Computed values

- WC-type NbN: PBEsol (remark: doubtful) Drude plasma energy (along c) 1.471 eV [experiment: NbN (Fm-3m): plasma energy 9.15 eV (film, Drude-Lorentz fit to a published dielectric function)]